Simulation summary

crystal	symmetry	theory	result	expt.
LiOsSi2O6	Fm-3m	PBEsol	E_form -0.76 eV atom⁻¹	-
rock-salt boron nitride	-	WC	V/N 5.4 Å3/atom	BN (F-43m): volume = 5.91 Å³/atom (diffraction)
orthorhombic HfSnS4	Cmmm	PBEsol	V/N 22.8 Å3/atom	-
TiGe	F-43m	PW91	V/N 25.2 Å3/atom	-